Simulation summary

Task: estimate the BLYP result for Cu2CdSiSe4 [Pmn21] (+2.25% shear strain between [100] and [001]).
Answer: calculated band gap 0.42 eV

Task: estimate the r2SCAN result for GaN (under biaxial strain of +2% in the (112̄0) plane).
Answer: mean atomic volume 11.7 Å3/atom
In experiments on unstrained GaN (P63mc), the volume is 11.52 Å³/atom (diffraction).

Task: estimate the SevenNet-0 (machine-learned potential) result for CdGaAlSSe₃ [P1] (under biaxial strain of -2% in the (001) plane).
Answer: elastic strain energy 2.581 meV atom⁻¹ and mean in-plane stress (negative in compression) -0.816 GPa

Q: What does HSE06 give for Ir3Pb2Al [P4/mmm] (on the lattice of Ir3Ga2Al)?
A: The wavenumber of the lowest-lying optical phonon at the Brillouin zone centre (negative if imaginary) is 88.82 cm-1.

Task: estimate the r2SCAN result for Rb₂KTcO₄ [I4̄] (pressure: 5 GPa).
Answer: mean atomic volume 17.7 Å3/atom

Q: What does PET-OMAD-S (machine-learned potential) give for TaHf2AlB8 [P6/mmm]?
A: The heat of formation is -0.71 eV per atom.

Q: What does LDA give for NbRu₂Mo₃ [Amm2]?
A: The average DOS within approximately ±0.2 eV of the Fermi level is 0.840 states/eV per atom.

Q: What does LDA give for AuAg [Pmmn]?
A: The mean atomic volume is 16.5 Å3/atom.